Calculated properties

1. YZr2Pt9 (P4/mmm): HSE density of states within about 0.4 eV of the Fermi energy 0.287 states/eV per atom
2. Ba2GaAsP (Pmmn), neutral Ga-on-As antisite, 30-atom cell: SCAN+rVV10 density of states within about 0.4 eV of the Fermi energy 0.356 states/eV per atom
3. Ca-Mg-Al compound Ca$_{2}$MgAl$_{3}$ (R-3m, #166), Sn$_\text{Al}$ defect, 1 out of 24: r²SCAN density of states within about 0.4 eV of the Fermi energy 0.494 states/eV per atom
4. Co$_{3}$Sn$_{2}$S$_{2}$ (cobalt tin sulfide) (R-3m, #166): GGA-PBEsol density of states within about 0.4 eV of the Fermi energy 0.557 states/eV per atom, spin polarization near E$_{F}$ 14.83 %, maximum site-projected spin moment 0.318 μ_B [observed: ordered moment = 0.3 μB (rhombohedral shandite, for Co, earlier transport measurements as cited)]
5. Ge$_{3}$SiC (Cm, #8), P$_\text{C}$ defect (next to 3 Ge and 1 Si), 1 out of 6: GGA-PBEsol density of states within about 0.4 eV of the Fermi energy 0.119 states/eV per atom
6. Ca-Cu-Ga compound CaCu$_{2}$Ga$_{3}$ (P6/mmm, #191), Au$_\text{Cu}$ defect, 1 out of 12: LDA density of states within about 0.4 eV of the Fermi energy 0.263 states/eV per atom
7. Ru$_{2}$Si (ruthenium silicide) (Pnma, #62), Li$_\text{Si}$ defect, 1 out of 8: optB88-vdW density of states within about 0.4 eV of the Fermi energy 0.888 states/eV per atom
8. NbTi$_{5}$C$_{6}$ (niobium titanium carbide) (P-3m1, #164): GGA-PBEsol density of states within about 0.4 eV of the Fermi energy 0.220 states/eV per atom
9. Ti-Pt-Pd-Ga compound Ti$_{2}$PtPdGa$_{2}$ (P-6m2, #187), Ge$_\text{Ga}$ defect (next to 3 Pd, 2 Pt and 6 Ti), 1 out of 12: r2SCAN+SOC density of states within about 0.4 eV of the Fermi energy 0.647 states/eV per atom
10. NbRhPtZn (I-4m2), neutral Zn-on-Pt antisite, 32-atom cell: r2SCAN+SOC density of states within about 0.4 eV of the Fermi energy 0.450 states/eV per atom
11. Ba2Mn2CoNiP4 (C222): r2SCAN+rVV10 density of states within about 0.4 eV of the Fermi energy 0.479 states/eV per atom
12. Ta-Pt-Al compound Ta$_{2}$PtAl$_{3}$ (R-3m, #166), neutral Va$_\text{Ta}$ defect, cell size N$_{atoms}$ = 24: HISS density of states within about 0.4 eV of the Fermi energy 0.316 states/eV per atom
13. Co-Ga compound Co$_{3}$Ga$_{4}$ (C2/m, #12): HISS density of states within about 0.4 eV of the Fermi energy 0.437 states/eV per atom
14. La-Sc-Al compound LaScAl$_{4}$ (C2/m, #12), neutral Sc$_\text{La}$ defect, cell size N$_{atoms}$ = 36: HSE density of states within about 0.4 eV of the Fermi energy 0.456 states/eV per atom
15. Pd5AuAl6 (P2/m), Ag substituting for Pd (site 2 of 3), 1 in 20: OFR2 density of states within about 0.4 eV of the Fermi energy 0.279 states/eV per atom
16. YSc$_{2}$S$_{3}$ (yttrium scandium sulfide) (P-3m1, #164), neutral H$_\text{i}$ defect, cell size N$_{atoms}$ = 24: LDA density of states within about 0.4 eV of the Fermi energy 0.480 states/eV per atom